DFT results

WC run on TiGe3 [I4/mmm] finished: electronic DOS in a window of about ±0.2 eV centered on the Fermi energy = 0.611 states/eV per atom, mean Fermi speed = 4.596 10⁵ m/s
GGA-PBEsol run on HfNi6Al [P-6m2, #187] (remark: doubtful: the average over energy may be far from the value at the Fermi level itself, and can even change the other way) finished: electronic DOS in a window of about ±0.2 eV centered on the Fermi energy = 0.919 states/eV per atom
r²SCAN run on HfZrHg2 [P4mm] finished: electronic DOS in a window of about ±0.2 eV centered on the Fermi energy = 0.884 states/eV per atom, mean Fermi speed = 3.732 10⁵ m/s
r²SCAN run on Zr2PdAl3 [R-3m, #166] finished: electronic DOS in a window of about ±0.2 eV centered on the Fermi energy = 0.869 states/eV per atom
r2SCAN+SOC run on Pb4GeSn3 [Amm2, #38], under biaxial strain of -0.8% in the (010) plane finished: electronic DOS in a window of about ±0.2 eV centered on the Fermi energy = 0.112 states/eV per atom, strain energy E_s = 0.960 meV atom⁻¹, average in-plane normal stress (+ tensile, − compressive) = -0.537 GPa
r2SCAN+SOC run on TiNbRu3Al [Amm2] finished: electronic DOS in a window of about ±0.2 eV centered on the Fermi energy = 0.176 states/eV per atom
AM05 run on Sc2InN [P63/mmc, #194] finished: electronic DOS in a window of about ±0.2 eV centered on the Fermi energy = 0.552 states/eV per atom
LDA run on NaIrF6 [R-3m, #166] finished: electronic DOS in a window of about ±0.2 eV centered on the Fermi energy = 0.783 states/eV per atom, spin polarization near the Fermi level = -98.18 %, max. atomic spin moment m_s = 1.136 Bohr magnetons
LDA run on Nb2Ti3Ir [R-3m], on the lattice of Zr2Ti3Ir finished: electronic DOS in a window of about ±0.2 eV centered on the Fermi energy = 1.077 states/eV per atom
LDA run on YSc2InN [P4/mmm], +0.75% uniaxial strain along [110] finished: electronic DOS in a window of about ±0.2 eV centered on the Fermi energy = 0.437 states/eV per atom, strain energy E_s = 0.700 meV atom⁻¹, uniaxial stress σ (positive in tension) = 1.711 GPa
GGA-PBEsol run on Y6In2O [Fm-3m, #225] finished: electronic DOS in a window of about ±0.2 eV centered on the Fermi energy = 0.833 states/eV per atom, polycrystalline shear modulus in the Voigt-Reuss-Hill approximation = 38.05 GPa, Young's modulus E in the Hill approximation = 95.94 GPa, elastic stiffness coefficient c11 = 109.6 GPa, elastic stiffness coefficient c12 = 45.42 GPa, elastic stiffness coefficient c44 = 42.65 GPa
HSE06 run on YAuSi [P-62m, #189] finished: electronic DOS in a window of about ±0.2 eV centered on the Fermi energy = 0.124 states/eV per atom
LDA run on Zr2Si [I4/mcm], -0.8% biaxial strain in the (001) plane finished: electronic DOS in a window of about ±0.2 eV centered on the Fermi energy = 0.537 states/eV per atom
r²SCAN run on L12 Mn3Pt, [110] axis strained uniaxially by -1.2% finished: electronic DOS in a window of about ±0.2 eV centered on the Fermi energy = 0.687 states/eV per atom, mean Fermi speed = 3.497 10⁵ m/s, spin polarization near the Fermi level = -55.49 %, max. atomic spin moment m_s = 4.066 Bohr magnetons, strain energy E_s = -0.231 meV atom⁻¹, uniaxial stress σ (positive in tension) = -0.437 GPa; vs observed: unstrained Mn3Pt (Pm-3m): ordered moment 3 μB (for Mn, 77 K, neutron powder diffraction)
optB88-vdW run on In5N2P2As [R3m, #160] finished: electronic DOS in a window of about ±0.2 eV centered on the Fermi energy = 0.080 states/eV per atom
HSEsol run on Ta5Cr [C2/m, #12], [001] axis strained uniaxially by -1% finished: electronic DOS in a window of about ±0.2 eV centered on the Fermi energy = 0.865 states/eV per atom, strain energy E_s = 1.096 meV atom⁻¹, uniaxial stress σ (positive in tension) = -1.867 GPa
r2SCAN+rVV10 run on Si4GeSn3 [P2, #3] finished: electronic DOS in a window of about ±0.2 eV centered on the Fermi energy = 0.017 states/eV per atom
LDA run on Au2GeSe3 [Imm2] finished: electronic DOS in a window of about ±0.2 eV centered on the Fermi energy = 0.279 states/eV per atom
HSE06 run on TiTaNiAu [P4mm, #99] finished: electronic DOS in a window of about ±0.2 eV centered on the Fermi energy = 0.360 states/eV per atom, mean Fermi speed = 5.670 10⁵ m/s
r2SCAN+SOC run on ScZrN [P-6m2] finished: electronic DOS in a window of about ±0.2 eV centered on the Fermi energy = 0.332 states/eV per atom
r2SCAN+SOC run on WTi [Fd-3m, #227] finished: electronic DOS in a window of about ±0.2 eV centered on the Fermi energy = 1.396 states/eV per atom
r2SCAN+SOC run on RbWF6 (rubidium hexafluorotungstate(V)) [R-3, #148] (remark: doubtful: the cells may be in different spin or electronic states, so their differences needn't come from the stated change) finished: electronic DOS in a window of about ±0.2 eV centered on the Fermi energy = 1.347 states/eV per atom
r²SCAN run on MgYNi2Bi2 [P-3m1, #164] finished: electronic DOS in a window of about ±0.2 eV centered on the Fermi energy = 0.433 states/eV per atom
PBEsol+SOC run on GeSiCSn [P3m1, #156], at p = 5 GPa finished: electronic DOS in a window of about ±0.2 eV centered on the Fermi energy = 0.062 states/eV per atom
LDA run on LaZrCo2Si2 [P-3m1], -2% biaxial strain in the (0001) plane finished: electronic DOS in a window of about ±0.2 eV centered on the Fermi energy = 0.876 states/eV per atom
revTPSS run on PdCu2 [P-3m1] finished: electronic DOS in a window of about ±0.2 eV centered on the Fermi energy = 0.411 states/eV per atom, mean Fermi speed = 7.184 10⁵ m/s
BEEF-vdW run on Lu4SnC2Sb [P-6m2] finished: electronic DOS in a window of about ±0.2 eV centered on the Fermi energy = 0.324 states/eV per atom
optPBE-vdW run on PdNi3Si4 [Amm2, #38], under biaxial strain of +1% in the (100) plane finished: electronic DOS in a window of about ±0.2 eV centered on the Fermi energy = 0.310 states/eV per atom, strain energy E_s = 1.641 meV atom⁻¹, average in-plane normal stress (+ tensile, − compressive) = 1.812 GPa
vdW-DF2 run on CrCo2 [P63/mmc, #194] finished: electronic DOS in a window of about ±0.2 eV centered on the Fermi energy = 1.258 states/eV per atom
revTPSS run on MoSi [P4/nmm], on the lattice of MoAl finished: electronic DOS in a window of about ±0.2 eV centered on the Fermi energy = 0.319 states/eV per atom, mean Fermi speed = 3.912 10⁵ m/s
r²SCAN run on Eu3MgSe2Te2 [R3m, #160] finished: electronic DOS in a window of about ±0.2 eV centered on the Fermi energy = 1.343 states/eV per atom, spin polarization near the Fermi level = 99.86 %, max. atomic spin moment m_s = 6.569 Bohr magnetons
HSE06 run on TiAgGa2 [P4/mmm, #123] finished: electronic DOS in a window of about ±0.2 eV centered on the Fermi energy = 0.337 states/eV per atom, mean Fermi speed = 6.126 10⁵ m/s, polycrystalline shear modulus in the Voigt-Reuss-Hill approximation = 53.88 GPa, Young's modulus E in the Hill approximation = 139.7 GPa, elastic stiffness coefficient c11 = 169.8 GPa, elastic stiffness coefficient c12 = 92.00 GPa